Simulation summary

With r²SCAN, we obtain for Ta2Se5 (space group Cmmm, No. 65) an atomic volume of 28.3 A^3/atom.
Calculations on Hg2Zn3SSe4 (space group R3m, No. 160) (+3.6% biaxial strain in (11-20), no Poisson relaxation) with PBEsol yield an energy relative to the unstrained structure of 25.27 meV per atom and an average in-plane stress (σxx + σyy)/2 (tensile > 0) of 4.302 GPa.
Calculations on LaCu2GaGe (space group I4mm, No. 107) with r²SCAN yield a ρ0λ along c of 11.28 10⁻¹⁶ Ω m².
With TASK, we obtain for Ga3AlP3N (space group Amm2, No. 38) a directional harmonic mean hole mass ⟨1/mh*⟩⁻¹ of 0.271 m_0.
With TASK, we obtain for In3GaAl2Sb6 (space group P3m1, No. 156) a CBM effective mass of 0.06 m_0.
Calculations on zinc orthostannate (Zn2SnO4) (space group I4_1/amd, No. 141) (at 9 GPa) with DD-r2SCANH yield a calculated bandgap energy of 3.60 eV.
With r²SCAN, we obtain for CsSiS3 (space group P-1, No. 2) (uniaxial ε_[100] = +1.5%, ε⊥ = 0) (remark: without LO-TO splitting) an ω_max(Γ) of 554 cm^-1.
With r²SCAN, we obtain for K3AlGa2Sb3H3 (space group Cm) (remark: doubtful) a directional harmonic mean hole mass ⟨1/mh*⟩⁻¹ of 0.201 m_0.
Calculations on KLaPbF6 (space group P3, No. 143) with r²SCAN yield an atomic volume of 15.5 A^3/atom.
With MACE-MPA-0 (machine-learned potential), we obtain for CaSc2ZrO6 (space group R-3) a C44 of 52.27 GPa, a Poisson's ratio νH in the Hill approximation of 0.277, a longitudinal wave speed cL in a polycrystal of 7.520 km/s, an aggregate shear-wave velocity VS of 4.178 km/s and a Debye temperature derived from elastic moduli of 576.6 K.
In the lab, SF6 (C2/m) shows a volume of 12.64 Å³/atom (diffraction). Calculations on bcc SF6 (space group Im-3m) with LDA yield an atomic volume of 12.5 A^3/atom.
Calculations on CsYW2O8 (space group P-3m1) with PBEsol yield an E_f of -2.58 eV per atom.